formula	space group	method	volume [Å³/atom]	expt.
Pd5Te2	C2/m	r2SCAN	17.5	-
Ba3P2O2Se6	P-3m1	HSE06	28.1	-
TaPt	P4/mmm	MACE-MPA-0 (machine-learned potential)	16.4	-
InAl2Ga2P3As2	Cm	r2SCAN	22.3	-
Fr2PdBr6	Fm-3m	r2SCAN	36.3	-
Zn2SnGeAs4	C2	HSE06	24.0	-
K2PtTeSe	C2/m	PBEsol	29.2	-
Ti4Fe5Al	P4/mmm	r2SCAN	12.4	-
CoV	P63/mmc	PBEsol	11.5	-
CaMg2Bi2	Fmmm	r2SCAN	29.7	CaMg2Bi2 (P-3m1): volume 29.57 Å³/atom (173 K, diffraction)
B19 TiPd	Pmma	r2SCAN	15.5	TiPd (Pm-3m): volume 16.08 Å³/atom (diffraction)
ZrScIr3In2	Pm	PBEsol	18.4	-
ZrNbTa2Si2	P4mm	r2SCAN	17.4	-
Sr3Cu2AgZn3	P-62c	r2SCAN	23.2	-
InGa2TeSe2	Cm	r²SCAN+D3(BJ)-ATM	28.4	-
TaCo	Cmcm	PET-OMAD-S (machine-learned potential)	13.7	-
CdHgSeTe	R3m	PET-MAD-S 1.6 (machine-learned potential)	32.4	-
KLiRhF6	P312	SevenNet-0 (machine-learned potential)	15.8	-
SrSO2	Aea2	SevenNet-0 (machine-learned potential)	16.8	-
MoSTe	Pmmn	r²SCAN+D3(BJ)-ATM	22.3	-
Y8CoIr3Pd2	Pm	PET-OMat-S (machine-learned potential)	22.8	-
Li2B2SeS3	C2	HSE06	15.3	-
Au2CdO4	I41/a	PBEsol	12.6	-
AgRh3Ni5	Fmm2	PBEsol	12.3	-